Calculated properties

Ta2WMoCo8 [No. 156] by r2SCAN+rVV10 -> magnetization M 1.15 μB/atom
ZrAg3S4 [No. 215] by DFT (r2SCAN) -> isotropic Poisson ratio (VRH) 0.334, longitudinal sound velocity v_l (polycrystalline) 3.047 km/s, shear sound speed (polycrystalline) 1.520 km/s, θ_D from elastic constants 166.6 K
Cu8SnGe [No. 89], +0.5% [110] uniaxial strain by DFT-PBEsol -> density of states within about 0.2 eV of the Fermi energy 0.271 states/eV per atom, E_strained − E_unstrained 0.091 meV/atom, longitudinal stress in uniaxial tension (+) or compression (−) 0.551 GPa
Ti2Cu3 [No. 139], biaxially strained by +1% in the (001) plane, cell otherwise fixed by DFT (r2SCAN) (remark: doubtful) -> E_strained − E_unstrained 2.691 meV/atom, mean in-plane stress σ_∥ (positive = tensile) 3.001 GPa
Sr2AgO2I [No. 166] by SCAN -> mean atomic volume 24.8 Å3/atom
MgPbP2 [I-42d], +0.8% uniaxial strain along [001] by PET-OMat-S (machine-learned potential) -> mean atomic volume 27.2 Å3/atom
Pd6AuAl2 [No. 69] by DFT (r2SCAN) -> formation enthalpy -0.56 eV per atom
C4H20Cl6Ir2O6 [P-1], +1.5% uniaxial strain along [100] by HSE06+D3 -> maximum first-shell C–neighbour separation r_max 1.091 angstrom, avg. transverse strain ε_T -0.293 %
TiNbGa2As2 [No. 99] by PET-OMAD-S (machine-learned potential) -> formation enthalpy -0.51 eV per atom
GeSi6C7 [No. 44] by PET-OMat-S (machine-learned potential) -> bulk modulus 201 GPa
Ag2SnGeSi2P6 [No. 1], P1 chemical order, 50% hetero-pairs by DFT (r2SCAN) -> mean atomic volume 21.0 Å3/atom
Pb3MgSe4 [No. 166], -0.75% [1-100] uniaxial strain by AM05 -> calculated E_g 0.33 eV
RuPtCuAl [No. 216] by WC (remark: doubtful: the smearing may have much effect on the result) -> magnetization M 0.00 μB/atom
TiNbSe2Te2 [No. 12] by r2SCAN+D3(BJ) -> calculated E_g 0.00 eV
BiSeI (bismuth selenoiodide) [No. 11] by r2SCAN+D4 -> calculated E_g 1.62 eV; vs lab value: BiSeI (Pnma): band gap = 1.3 eV (experimental value quoted from Springer Materials)
In4AsSb3 [No. 121] by hybrid DFT (HSE06) -> calculated E_g 0.26 eV
Al2Ga2SnO8 [No. 12] by DFT (r2SCAN) -> formation enthalpy -2.52 eV per atom
Ti6Ge2Pt [No. 189] by DFT (r2SCAN) -> elastic modulus C33 164.2 GPa, elastic modulus C44 91.60 GPa, isotropic Poisson ratio (VRH) 0.299, longitudinal sound velocity v_l (polycrystalline) 5.768 km/s, shear sound speed (polycrystalline) 3.087 km/s, θ_D from elastic constants 403.8 K
CrB-type niobium monoboride [No. 63], -1% [100] uniaxial strain by DFT (LDA) -> calculated E_g 0.00 eV; vs lab value: unstrained NbB (B_f, Cmcm): band gap = 0 eV (a metal, no gap)
GaSeS [No. 2] by r2SCAN+D3(BJ) -> mean atomic volume 22.8 Å3/atom
BaNiIrSi2 [I-4m2] by DFT-PBEsol -> formation enthalpy -0.65 eV per atom
Sc2GeSe [No. 15] by DFT (r2SCAN) -> calculated density 4.798 g cm⁻³, mean nearest-neighbour distance 2.722 angstrom, unit-cell edge length a 7.800 angstrom, cell length b 15.53 angstrom, c lattice constant 6.728 angstrom, β (conventional cell) 124.9 °
SnSeTe [I212121] by DFT (LDA) (remark: doubtful: it includes the strain energy of another functional's geometry) -> formation enthalpy -0.09 eV per atom
MgZr2Mo [No. 123], under uniaxial strain of +2.25% in the [001] direction, other dimensions fixed by SOGGA11 (remark: doubtful: it relaxed to a cell whose proportions differ from the given one's by over 8%) -> density of states within about 0.2 eV of the Fermi energy 1.038 states/eV per atom, Fermi-surface average of v_F 2.616 10⁵ m/s, E_strained − E_unstrained 0.996 meV/atom, longitudinal stress in uniaxial tension (+) or compression (−) 0.887 GPa
CdMg7S6Se2 [No. 156] by DFT-PBEsol -> m_h* (harmonic average over directions) 0.631 m₀, modulus of rigidity (Hill average) 17.08 GPa, Young's modulus E in the Hill approximation 46.50 GPa, elastic modulus C11 80.38 GPa, elastic modulus C12 48.08 GPa
LaCoPb [No. 129] by DFT (r2SCAN) (remark: doubtful) -> elastic modulus C44 18.28 GPa, orbital magnetic moment μ_L of the most magnetic species 0.101 μ_B, isotropic Poisson ratio (VRH) 0.269
L12 TiCo3 [No. 221], +1.6% [111] uniaxial strain by DFT-PBEsol -> Fermi-surface average of v_F 2.400 10⁵ m/s, highest spin moment of any atom 1.120 μ_B, E_strained − E_unstrained 2.845 meV/atom, longitudinal stress in uniaxial tension (+) or compression (−) 5.242 GPa
TaWN2 [No. 187], under biaxial strain of -1.2% in the (0001) plane by DFT-PBEsol -> lattice strain perpendicular to the (0001) planes 0.681 %
Mg2MnN3 [P-1] by PET-OMat-S (machine-learned potential) -> minimum optical phonon frequency ω_min at the Γ point (imaginary modes negative) 136.5 cm^-1
RbZn4As3 [No. 123] by DFT (r2SCAN) (remark: doubtful: differences from other cells or methods may come from unequal k-meshes, smearings or other settings) -> minimum optical phonon frequency ω_min at the Γ point (imaginary modes negative) -44.92 cm^-1
Au2CoSn [No. 123] by DFT (r2SCAN) (remark: doubtful: it relaxed to a cell whose proportions differ from the given one's by over 8%; without LO-TO splitting) -> highest-frequency Γ mode without LO–TO splitting 148 cm^-1
Ni2CuIn5 [No. 44], at 12 GPa by DFT-PBEsol -> density of states within about 0.2 eV of the Fermi energy 0.370 states/eV per atom